Experimentally, As2Se2S (amorphous) has an optical gap of 1.62 eV (298 K, photon energy where absorption coefficient is about 8 cm-1, optical transmission). According to G0W0 with spin-orbit coupling, As2Se2S (C2/m) has a computed band gap E_g of 1.11 eV.
According to DFT-r2SCAN, CaYAlO4 (Pnma) has a computed band gap E_g of 4.57 eV.
According to DFT-r2SCAN, WNiP6 (C2/m) has a computed band gap E_g of 0.00 eV.
According to DFT-HSE06, V3Ni4Mg7O16 (P2/m, #10) has a computed band gap E_g of 1.79 eV.
According to DFT-HSE06, CaLiH3 (P6_3/mmc, #194) has a computed band gap E_g of 1.76 eV.
At the DFT-r2SCAN level, Cu3Y8LiP4O8 (Aem2, #39) shows a computed band gap E_g of 0.46 eV.
At the r2SCAN+rVV10 level, WF5 (P-1) shows a computed band gap E_g of 1.49 eV.
According to GW (G₀W₀@r2SCAN), double perovskite YBa2SbO6 (start: r²SCAN) has a computed band gap E_g of 6.35 eV.
At the DFT-r2SCAN level, Al2Ga3Sc (P-4m2, #115) shows a computed band gap E_g of 0.00 eV.
According to DFT-r2SCAN, Al32NiSb32 (P-43m, #215) has a computed band gap E_g of 0.51 eV.
At the DFT-r2SCAN level, Ir3RuY2 (R-3m, #166) shows a computed band gap E_g of 0.00 eV.
Experiment gives SnSe2 (P-3m1) a band gap of 1.31 eV (indirect absorption edge at 5-300 K). At the r2SCAN+rVV10 level, SnSe2 (C2/m, #12) shows a computed band gap E_g of 0.65 eV.
At the r2SCAN+rVV10 level, Sn2CdAs2 (R-3m, #166) shows a computed band gap E_g of 0.00 eV.
According to DFT-HSE06, CeTbSe3 (Pnma) (remark: 4f levels left out) has a computed band gap E_g of 1.06 eV.
According to DFT-HSE06, IrBa3O6 (P2_1/c, #14) has a computed band gap E_g of 1.97 eV.
As measured, Ga4Bi2O9 (Pbam) has a band gap of 2.75 eV (powder). At the DFT-HSE06 level, mullite-type Ga4Bi2O9 shows a computed band gap E_g of 4.25 eV.
According to DFT-HSE06, RbCaAs (P4/nmm) has a computed band gap E_g of 2.11 eV.
According to DFT-HSE06, AlGaN2 (Pmc2_1, #26) has a computed band gap E_g of 4.38 eV.
At the DFT-r2SCAN level, GaIr3Sb (P4/nmm, #129) shows a computed band gap E_g of 0.00 eV.
According to DFT-HSE06, Be2GeSiAs4 (P2_1, #4) has a computed band gap E_g of 1.30 eV.
According to DFT-HSE06, InHgCuK2S4 (C2/c, #15) has a computed band gap E_g of 2.68 eV.
At the DFT-HSE06 level, AuSr4AsS2 (I4/mmm, #139) shows a computed band gap E_g of 1.80 eV.
At the B3LYP level, RhAl16Cu15Te16S16 (P1, #1) shows a computed band gap E_g of 2.17 eV.
According to DFT-HSE06, AgMg2AlTe4 (I-42m) has a computed band gap E_g of 2.68 eV.
According to DFT-HSE06, Cr3Mg2N5 (R-3m, #166) has a computed band gap E_g of 0.00 eV.
At the DFT-HSE06 level, Zn14InGa3O20 (Pm) shows a computed band gap E_g of 2.63 eV.
At the HSE06+D3 level, Rb2AsSe2 (C2/m, #12) shows a computed band gap E_g of 2.05 eV.
At the DFT-r2SCAN level, In2Sc3Cu5O10 (P-1, #2) shows a computed band gap E_g of 1.89 eV.
At the DFT-HSE06 level, Lu3Au3Sb4 (P63mc) shows a computed band gap E_g of 0.00 eV.
According to DD-RSH-CAM with spin-orbit coupling, AlAsO4 (P3_121, #152) has a computed band gap E_g of 9.28 eV.
According to DD-r2SCANH with spin-orbit coupling, IrAl16Ga8In7O48 (P2, #3) has a computed band gap E_g of 3.79 eV.
According to r2SCANh, Mg24OsMo7N32 (Cm) has a computed band gap E_g of 2.02 eV.